DFT results

Q: What does PET-OMat-S (machine-learned potential) give for KSbN2O8 [R-3] (biaxial ε∥ = -3%, (0001) plane)?
A: The energy relative to the unstrained cell is 9.981 meV/atom and the mean in-plane stress, positive in tension is -4.594 GPa.

Task: estimate the DFT-LDA result for FeZnO2 [P-6m2] (in the MnZnO2 lattice).
Answer: density of states within about 0.2 eV of the Fermi level 0.666 states/eV per atom, mean Fermi velocity 1.951 10⁵ m/s, spin polarisation near the Fermi level -93.02 % and largest spin moment on one atom 3.469 μB

Task: estimate the GGA-PBEsol result for ordered RbTa0.5Nb0.5O3 [Pm].
Answer: mean electron mass 0.53 m_e

Task: estimate the B3LYP result for chalcopyrite copper gallium selenide.
Answer: computed smallest direct gap 1.365 eV
When CuGaSe2 (I-42d) is measured, the band gap is 1.68 eV (chalcopyrite, 300 K).

Q: What does GGA-PBEsol give for sarcopside-type Ni3P2O8 (P = 9 GPa)?
A: The volume is 9.7 Å³/atom.
Measurements on Ni3P2O8 (P21/c) at ambient pressure find a volume of 10.65 Å³/atom (diffraction).

Task: estimate the GGA-PBEsol result for Hf2Au3Ga3 [Amm2].
Answer: volume 17.3 Å³/atom

Q: What does PBE+D3(BJ) give for bismuth sulfide bromide [Pnma] (in the BiSCl lattice)?
A: The computed band gap is 1.86 eV.
Experiment gives unstrained BiSBr (Pnma) an optical gap of 1.96 eV (optical absorption).

Task: estimate the MACE-MPA-0 (machine-learned potential) result for Y2Tl5In [I4/mmm].
Answer: lowest optical phonon at the zone centre (negative if imaginary) 32.92 cm⁻¹

Q: What does GFN1-xTB (tight binding) give for In2GaP3 [P3m1]?
A: The elastic constant C44 is 26.09 GPa, the Poisson's ratio (Hill average) is 0.317, the Vickers hardness (empirical estimate) is 4.396 GPa, the longitudinal speed of sound in a polycrystal is 4.992 km/s, the transverse speed of sound in a polycrystal is 2.586 km/s and the elastic Debye temperature is 295.0 K.

Q: What does GGA-PBE give for ordered Al2P0.5Sb0.5Bi [P3m1]?
A: The density is 4.850 g/cm³, the mean distance to the nearest neighbour is 2.610 Å, the lattice constant a is 4.330 Å, the lattice constant c is 14.31 Å and the mean distance from the Bi site to its 4 nearest neighbours is 2.726 Å.

Task: estimate the GGA-PBEsol result for MgCNi3 [Pm-3m] (-2.4% biaxial strain in the (001) plane).
Answer: density 6.779 g/cm³, mean distance to the nearest neighbour 2.009 Å, shortest distance from Ni to its first shell of neighbours 1.842 Å, longest distance from Ni to its first shell of neighbours 1.918 Å and strain normal to the (001) plane 1.630 %

Task: estimate the HSE result for a 2D sheet of hafnium trisulphide.
Answer: computed smallest direct gap 1.988 eV

Q: What does GGA-PBEsol give for ordered Hf0.5Ti0.5N [P4/mmm]?
A: The density of states within about 0.2 eV of the Fermi level is 0.400 states/eV per atom, the mean Fermi velocity is 7.478 10⁵ m/s, the shear modulus (Hill average) is 186.5 GPa, the Young's modulus (Hill average) is 460.8 GPa, the elastic constant C11 is 527.4 GPa and the elastic constant C12 is 220.2 GPa.

Task: estimate the GGA-PBEsol result for SnSSe [Cc].
Answer: energy relative to the I212121 order -0.380 meV/atom

Task: estimate the HSE06@PBE result for Li5AgCl6 [P-3m1] (-4.5% uniaxial deformation along [1-100]).
Answer: computed band gap 4.97 eV

Task: estimate the GGA-PBEsol result for Ni2In3 [C2/m] (P = 0.5 GPa).
Answer: density of states within about 0.2 eV of the Fermi level 0.515 states/eV per atom

Task: estimate the PBEsol+D3 result for trigonal tellurium (biaxial ε∥ = +0.75%, (0001) plane).
Answer: lowest optical phonon at the zone centre (negative if imaginary) 69.50 cm⁻¹

Task: estimate the PBE+SOC result for SnSi2Ge3 [Cc].
Answer: computed band gap 0.43 eV

Q: What does HSE06@PBE give for Zr2Se3S [Cm] (+1% biaxial strain in the (100) plane, other dimensions held) (remark: doubtful: the step to a band edge, which was taken from another method's bands, may not hold here)?
A: The computed band gap is 1.04 eV.

Q: What does DFT-LDA give for KTiSSe [Pmm2]?
A: The energy of formation is -1.08 eV/atom.

Q: What does GGA-PBEsol give for ZrWO4 [P4/mmm]?
A: The density of states within about 0.2 eV of the Fermi level is 0.583 states/eV per atom.

Task: estimate the GW (G0W0@PBE) result for cubic strontium titanium oxide [Pm-3m] (P = 5 GPa).
Answer: computed smallest direct gap 3.733 eV
When SrTiO3 (Pm-3m) at ambient pressure is measured, the smallest direct gap is 3.74 eV (photoelectrolysis quantum efficiency).

Q: What does rigid-ion Morse (force field) give for Ca6ZnCoTi2O12 [R32]?
A: The lowest optical phonon at the zone centre (negative if imaginary) is 105.4 cm⁻¹.

Q: What does r²SCAN give for B3 aluminium phosphide?
A: The density is 2.341 g/cm³, the mean distance to the nearest neighbour is 2.372 Å, the lattice constant a is 5.479 Å and the shortest distance from Al to another atom is 2.372 Å.
As measured, it has a density of 2.38 g/cm³ (zincblende) and a = 5.451 Å (sphalerite, 298 K).